First-principles data

Formula	Space group	System	Theory	Remark	Result	observed
rocksalt germanium monotelluride	-	-	GW (G₀W₀@PBE)	doubtful: the step to a band edge, which was taken from another method's bands, may not hold here	calculated E_g^dir 0.352 eV	-
orthorhombic sodium metasilicate	Cmc2₁	-	r2SCAN	-	lattice parameter along the a axis 10.50 angstrom; b lattice parameter 6.061 angstrom; cell length c 4.788 angstrom; density 2.661 g cm⁻³; mean NN distance 1.841 angstrom	a = 10.43, b = 6.02, c = 4.81 Å (diffraction, on the paper's own axes), density = 2.61 g/cm³ (298 K)
γ-diindium triselenide	-	-	PBEsol	-	V/N 28.7 A^3/atom	volume = 28.22 Å³/atom (diffraction)
SnGeN2	Ima2	-0.75% biaxial strain in the (001) plane	vdW-DF-C09	-	electron effective mass m* 0.25 m_0	-
monoclinic ordered SnSe₀.₅Te₀.₅	Cm	+1.5% [001] uniaxial strain	AM05	-	calculated VBM–CBM gap 0.00 eV	-
FeAs4	C2/c	+1.5% biaxial strain in the (100) plane	PBEsol	-	energy difference ΔE with respect to the unstrained lattice 5.483 meV atom⁻¹; half-trace of the in-plane stress tensor (compression negative) 3.255 GPa	-
rhombohedral Ga₂Al₃N₄As	R3m	-	LDA	doubtful: it includes the strain energy of another functional's geometry	formation enthalpy -1.15 eV atom⁻¹	-
MnFePdPt	Pmm2	-	RPBE	not the ground state	V/N 14.9 A^3/atom	-
orthorhombic phosphorus	Cmce	+2.4% (010) biaxial strain	PBE+D4	without LO-TO splitting	highest Γ-point phonon frequency 444 1/cm	unstrained P (orthorhombic A17 black phosphorus, Cmce): highest zone-centre phonon = 467 cm⁻¹ (Raman)
trigonal ordered Mg₀.₂₅Zn₀.₇₅O	P3m1	+2% (0001) biaxial strain	PBEsol	-	V/N 12.1 A^3/atom	-
tetragonal AuBi₄	P4/nbm	-	MACE-MPA-0 (machine-learned potential)	-	min. optical phonon freq. at Γ (imag. as negative) 12.27 1/cm	-
indium(III) arsenide	-	-	LDA	-	lattice parameter along the a axis 6.027 angstrom; density 5.756 g cm⁻³; mean NN distance 2.610 angstrom; shortest In nearest-neighbour distance 2.610 angstrom; longest In bond length in the first coordination shell 2.610 angstrom	a = 6.04 Å (cubic), density = 5.58 g/cm³ (zinc blende)
CdI2-type ferrous bromide	-	+1% [112̄0] uniaxial strain, lateral dimensions fixed	LDA	-	calculated VBM–CBM gap 0.00 eV	-
orthorhombic Tm₂FeC₄	Ibam	-	PBE	-	V/N 12.4 A^3/atom	-
tetragonal MnFeAs	P4/nmm	-1.5% [110] uniaxial strain	PBE	-	density of states within about 0.4 eV of the Fermi energy 0.775 states/eV per atom; maximum spin magnetic moment on a single atom 3.223 μ_B; energy difference ΔE with respect to the unstrained lattice 1.849 meV atom⁻¹; uniaxial stress σ (positive in tension) -3.032 GPa	unstrained MnFeAs (P4/nmm): ordered moment = 3.6 μB (for Mn, neutron diffraction)
rhombohedral lithium bismuthate	R3̄	-	r²SCAN+D4	-	electron effective mass m* 0.39 m_0	-